We ran DFT (PBE) on GeSi$_7$C$_8$ [No. 156] and found that its electron effective mass m* is 0.36 m₀.
We ran DFT (PBEsol) on LaIn2SiGe [I4mm] and found that its density is 6.659 g cm⁻³, its average distance from each atom to its closest neighbor is 2.742 Å, its unit cell dimension a is 4.332 Å, its c is 12.47 Å and its avg. NN distance at the La site (8 neighbors) is 3.282 Å.
We ran MS2 on Ag2AlGaS4 [I-4] and found that its average volume per atom is 21.5 Å^3/atom.
When LuSc$_2$N$_3$ [No. 164] is calculated with DFT (PBE), the near-Fermi-level density of states (DOS, window half-width ≈ 0.2 eV) is 0.017 states/eV per atom.
When Si2GeO6 [C222] (-2.4% biaxial strain in the (001) plane, other dimensions held) is calculated with DFT (PBEsol) (remark: doubtful), the strain energy per atom is 13.88 meV atom⁻¹.
We ran HSEsol on AgCuS [No. 63] (-1.2% [100] uniaxial strain) and found that its calculated band gap is 0.91 eV. Measurements on unstrained AgCuS (room-temperature orthorhombic (beta), Cmc21) find a band gap of 1.25 eV (powder, 300 K, diffuse reflectance).
We ran SevenNet-l3i5 (machine-learned potential) on VCoNiSi$_6$ [No. 107] and found that its average volume per atom is 13.8 Å^3/atom.
We ran hybrid DFT (HSE06) on CsCuO [No. 63] and found that its calculated band gap is 2.33 eV.
We ran DFT (PBE) on AlVC$_2$ [No. 156] and found that its unit cell dimension a is 3.379 Å, its c is 9.224 Å, its density is 3.711 g cm⁻³, its average distance from each atom to its closest neighbor is 1.939 Å, its shortest Al–X distance (X in the first shell) is 1.959 Å and its longest Al–neighbour distance in the first coordination sphere is 2.151 Å.
We ran rSCAN on WVSeTe$_3$ [No. 156] (with the lattice vectors of WMoSeTe$_3$) and found that its total magnetic moment per atom is 0.17 μB/atom.
When orthorhombic NaTaO$_3$ [No. 62] (at a pressure of 6 GPa) is calculated with DFT (PBEsol), the lowest optical phonon frequency at Γ (imaginary shown as negative) is 64.99 cm⁻¹, the mean electronic dielectric constant ε$_∞$ is 5.323 and the static refractive index n(0) averaged over directions is 2.307.
We ran DFT (PBEsol) on ZnSiO$_3$ [No. 72] and found that its longest O–neighbour distance in the first coordination sphere is 1.632 Å.
We ran DFT-LDA on Cr$_2$MoO$_9$ [No. 65] and found that its total magnetic moment per atom is 0.00 μB/atom.
We ran DFT (PBE) on ScInGaAlO$_6$ [No. 146] (-3% biaxial strain parallel to (0001)) and found that its strain energy per atom is 26.54 meV atom⁻¹ and its average in-plane normal stress (+ tensile, − compressive) is -13.31 GPa.
We ran DFT-LDA on TaTiCSi [No. 160] and found that its near-Fermi-level density of states (DOS, window half-width ≈ 0.2 eV) is 0.579 states/eV per atom.
When S4 V1 W1 [P-6m2] (uniaxial [1-100] strain of +1%) is calculated with PBE+D3(BJ), the total magnetic moment per atom is 0.13 μB/atom.
When TiFeI$_6$ [No. 146] is calculated with B3LYP, the calculated band gap is 0.00 eV.
We ran DFT (r2SCAN) on lead manganese tungstate [R-3m, rhombohedral] and found that its largest single-site spin moment (m$_{max}$) is 4.500 Bohr magnetons.
When YZnGaO$_4$ [No. 160] (-1.6% biaxial strain parallel to (10$\bar{1}$0)) is calculated with BLYP, the electron effective mass m* is 0.38 m₀.
We ran PET-OMat-S (machine-learned potential) on SiGe [No. 119] (remark: without LO-TO splitting) and found that its top zone-centre optical mode is 242 cm⁻¹. In experiments on Si0.5Ge0.5 (diamond-type random alloy, Fd-3m), the highest zone-centre phonon is 490 cm⁻¹ (film, 300 K, Raman scattering).
When SiC$_3$ [No. 25] is calculated with PBE+D3(BJ), the unit cell dimension a is 2.738 Å, the lattice parameter b is 6.446 Å, the c is 4.946 Å, the density is 2.439 g cm⁻³ and the average distance from each atom to its closest neighbor is 1.521 Å.
When an ultrathin sheet of GeBi$_2$Te$_4$ is calculated with DFT (PBEsol), the unit cell dimension a is 4.263 Å, the average distance from each atom to its closest neighbor is 3.001 Å and the thickness between the outermost atoms is 11.13 Å.
We ran PET-MAD-S 1.6 (machine-learned potential) on LaRu$_2$Cd$_2$B [No. 123] and found that its bulk modulus is 128 GPa.
When In2GaSc2Sb5 [Imm2] is calculated with DFT (PBE), the hole effective mass m$_h$* harmonically averaged over directions is 0.433 m₀.